| Compound | Space group | Case | Functional | Remark | Result | experiment |
|---|---|---|---|---|---|---|
| 2H-WS2 | P63/mmc | at 4 GPa | r2SCAN+D3(BJ) | - | change in volume -6.038 % | - |
| tetragonal As4 Cu1 Zr2 | P-4m2 | (001) biaxial strain, ε = +1.5% | r2SCAN+SOC | - | density of states within about 0.2 eV of the Fermi level 0.218 states/eV per atom; energy relative to the unstrained cell 3.967 meV/atom; mean in-plane stress, positive in tension 2.320 GPa | - |
| alpha-Ti | P63/mmc | - | MS1 | - | density of states within about 0.2 eV of the Fermi level 0.931 states/eV per atom; mean Fermi velocity 3.149 10⁵ m/s; Drude plasma energy (mean over directions) 3.916 eV; Drude plasma energy (in the basal plane) 3.790 eV; Drude plasma energy (along c) 4.157 eV; resistivity times mean free path, ρλ (mean over directions) 11.90 10⁻¹⁶ Ω m² | plasma energy = 2.52 eV (Drude fit by eye to infrared optical constants) |
| rhombohedral In5 N4 P1 | R3m | under 5 GPa pressure | WC | - | volume 16.9 Å³/atom | - |
| LiI | P-3m1 | - | HSE06+D3 | - | lowest optical phonon at the zone centre (negative if imaginary) 44.68 cm⁻¹ | - |
| trigonal Hf1 Mo1 N3 Nb1 | P312 | - | BEEF-vdW | - | formation energy -0.92 eV/atom | - |
| TaAgCu2 | P4/mmm | - | rSCAN | - | formation energy 0.14 eV/atom | - |
| monoclinic ordered Sr0.5Ca0.5PbTe0.5S1.5 | Pm | - | r2SCAN+rVV10 | - | volume 28.1 Å³/atom | - |
| Ru3Al5 | Pmm2 | - | GGA-PBEsol | - | elastic Debye temperature 456.0 K | - |
| Zr3BN | R32 | - | HSE06 hybrid DFT | doubtful: it includes the strain energy of another functional's geometry | formation energy -1.00 eV/atom | - |
| CsCl-type LaCd | Pm-3m | - | GGA-PBEsol | - | volume 28.9 Å³/atom | volume = 29.66 Å³/atom (diffraction) |
| trigonal Pt1 S3 Se1 V1 | P3m1 | - | HSE06+D3(BJ) | - | magnetic moment 0.17 μB/atom | - |
| monoclinic Al5 Cu1 | P2/m | - | WC | - | density of states within about 0.2 eV of the Fermi level 0.377 states/eV per atom | - |
| rhombohedral Cl6 Mn1 Na2 Sn1 | R3 | keeping the Na2MnSnBr6 lattice | r2SCAN meta-GGA | - | largest spin moment on one atom 4.558 μB | - |
| tetragonal Ca1 Fe1 Ge2 Ru1 | I-4m2 | - | PET-OMat-S (machine-learned potential) | - | volume 17.7 Å³/atom | - |
| triclinic Br1 Lu1 Mo1 O4 | P-1 | - | HSE06 hybrid DFT | - | volume 17.4 Å³/atom | - |
| hexagonal Ba1 Hg1 Sn1 | P-6m2 | - | r2SCAN meta-GGA | - | density of states within about 0.2 eV of the Fermi level 0.340 states/eV per atom; mean Fermi velocity 3.051 10⁵ m/s | - |
| tetragonal Al3 Co2 Ru1 | P4/mmm | - | AM05 | - | volume 11.9 Å³/atom | - |
| tetragonal Ga1 Ge1 Mn1 | P4/nmm | -2.4% [100] uniaxial strain | HSE06 hybrid DFT | - | theoretical band gap 0.00 eV | - |
| cubic Ag1 Co1 Cu1 Ti1 | F-43m | - | r2SCAN meta-GGA | - | volume 14.0 Å³/atom | - |
| monoclinic C1 Ga1 Mo2 | C2/m | - | DFT-LDA | doubtful: it includes the strain energy of another functional's geometry | formation energy -0.09 eV/atom | - |
| tetragonal ordered MgS0.5Se0.5 | P-4m2 | (100) biaxial strain, ε∥ = +1.5%, ε⊥ = 0 | r2SCAN meta-GGA | - | mean distance to the nearest neighbour 2.512 Å; shortest distance from S to its first shell of neighbours 2.488 Å; longest distance from S to its first shell of neighbours 2.497 Å | - |
| orthorhombic Fe1 Rh1 | Pmma | - | GGA-PBEsol | not the ground state | formation energy 0.03 eV/atom | - |
| rhombohedral Br2 H1 K1 | R-3m | -1.2% [1-100] uniaxial strain | HSE06 hybrid DFT | - | theoretical smallest direct gap 5.607 eV; energy relative to the unstrained cell 0.084 meV/atom; uniaxial stress, positive in tension -0.059 GPa | - |
| tetragonal Hf1 Nb2 Ru3 | P4/mmm | - | GGA-PBEsol | - | formation energy -0.35 eV/atom | - |
| triclinic ordered Mg0.2Zn0.8Te0.6Se0.4 | P1 | - | r2SCAN0 | - | theoretical band gap 3.32 eV | - |
| triclinic ordered BaTe0.5SeS0.5 | P1 | - | optB88-vdW | - | formation energy -1.46 eV/atom | - |
| tetragonal As1 In1 Pd5 | P4/mmm | - | HSE06 hybrid DFT | - | density of states within about 0.2 eV of the Fermi level 0.127 states/eV per atom | - |
| D03 Fe3Ge | - | +2.4% [111] uniaxial strain | BEEF-vdW | - | volume 12.0 Å³/atom | unstrained Fe3Ge (P63/mmc): volume = 12.21 Å³/atom (diffraction) |
| cubic In2 Ni1 Pd1 | Fm-3m | - | SCAN | - | theoretical band gap 0.00 eV | - |
| rhombohedral B1 Se1 | R-3m | (0001) biaxial strain, ε = +2% | r2SCAN+D3(BJ) | doubtful: two programs disagree under rev-vdW-DF2 | volume 16.7 Å³/atom | - |
| hexagonal C3 F1 La2 Na1 O9 | P-6m2 | - | GGA-PBEsol | - | volume 12.0 Å³/atom | - |